Calculated properties

We ran r2SCAN on Ag2RuTaO6 (C2/c) and found that its volume is 13.4 Å³/atom. When Cs2MnBr2Cl4 (I4/mmm) is calculated with r2SCAN+U, the volume is 31.7 Å³/atom. We ran vdW-DF3-opt2 on rhombohedral molybdenum disulfide and found that its volume is 17.7 Å³/atom. Experimentally, MoS2 (R3m) has a volume of 17.68 Å³/atom (diffraction). When PdPtAl (Pnma) is calculated with r2SCAN, the volume is 14.4 Å³/atom. When Li5TlS4 (P-4m2) is calculated with r2SCAN, the volume is 18.8 Å³/atom. When RbNaTl2Te4 (I422) is calculated with r2SCAN+rVV10, the volume is 33.9 Å³/atom. When Cs6Te2S (P42/mnm) is calculated with PBE, the volume is 67.5 Å³/atom. We ran r2SCAN on Ba2FeOsO6 (R-3m) and found that its volume is 13.7 Å³/atom. When Cs3Rb2Ca2Cl9 (Cmc21) (no spin) is calculated with r2SCAN+rVV10, the volume is 35.4 Å³/atom. When Ni5TiO2F10 (P-421m) is calculated with r2SCAN+U, the volume is 11.0 Å³/atom. We ran r2SCAN+U on GdScWO6 (P321) and found that its volume is 12.8 Å³/atom. When MnCo3B (Pm-3m) is calculated with r2SCAN, the volume is 10.8 Å³/atom.